Computed values

We ran DFT-PBE on a sheet of WSeTe (+2% biaxial strain in its plane) (remark: doubtful) and found that its hole mass (harmonic mean over directions) is 3.751 m_e.
We ran AM05 on Co7Ge4 in P-6m2, #187 and found that its net moment is 0.19 μB per atom.
We ran SevenNet-0 (machine-learned potential) on Ge2BiGa3S8 in C222, #21 and found that its energy of formation is -0.26 eV per atom.
When NbVCSi in R3m, #160 is calculated with DFT-PBE, the density of states within about 0.2 eV of the Fermi level is 0.916 states/eV per atom and the mean Fermi velocity is 3.445 10⁵ m/s.
When Ti2CaBaO6 in Fm-3m, #225 (+1.2% biaxial strain parallel to (001)) is calculated with PET-OMat-S+D3(BJ) (machine-learned potential), the energy relative to the unstrained cell is 3.710 meV/atom and the mean in-plane stress, positive in tension is 3.962 GPa.
In the lab, InAs (wurtzite, P63mc) shows a band gap of 0.44 eV (nanostructure, 300 K, polarized photocurrent spectroscopy). We ran PBE0 on wurtzite InAs in P63mc and found that its theoretical band gap is 1.27 eV.
We ran DFT-PBE on Fe3VN in P4/mmm, #123 (remark: doubtful) and found that its net moment is 0.85 μB per atom.
As measured, MgO2 (Pa-3) has an optical gap of 4.41 eV (nanostructure, UV-Vis absorption). We ran HSE06@PBE on MgO2 in R-3m, #166 and found that its theoretical smallest direct gap is 4.573 eV.
We ran DFT-r2SCAN on Fe2Zr2AsI in R3m, #160 (shear strain of +3.6% between the [1-100] and [0001] directions) and found that its theoretical smallest direct gap is 0.878 eV.
When Ga2In4As3Sb3 in Amm2, #38 (pressure: 3 GPa) is calculated with DFT-PBEsol, the longest distance from Sb to its first shell of neighbours is 3.011 Å and the change in volume is -5.373 %.
We ran GW (G0W0@LDA) on tetragonal PbTiO3 in P4mm (+1% biaxial strain in the (001) plane) and found that its theoretical smallest direct gap is 4.494 eV.
When SnCu2Ag in P-6m2, #187 (+1.6% biaxial strain parallel to (0001)) is calculated with DFT (LDA), the volume is 17.2 Å³ per atom.
In experiments on unstrained BiTe (P-3m1), the volume is 33.89 Å³/atom (diffraction). We ran MACE-MPA-0 (machine-learned potential) on BiTe in R-3m, #166 (+1% biaxial strain parallel to (0001)) (remark: doubtful: it relaxed to a cell whose proportions differ from the given one's by over 8%) and found that its volume is 34.3 Å³ per atom.
When a two-dimensional structure of GaIn3Se4 is calculated with revPBE+D3, the theoretical band gap is 1.83 eV.
We ran SCAN on TiHfPb2O6 in P4mm, #99 (+1% biaxial strain parallel to (001)) (remark: doubtful) and found that its mean electron mass is 1.05 electron masses.
When Hf8C3N3 in Cm, #8 (ordered Cm structure with 50% unlike-atom pairs) is calculated with MS2, the density of states within about 0.4 eV of the Fermi level is 0.433 states/eV per atom.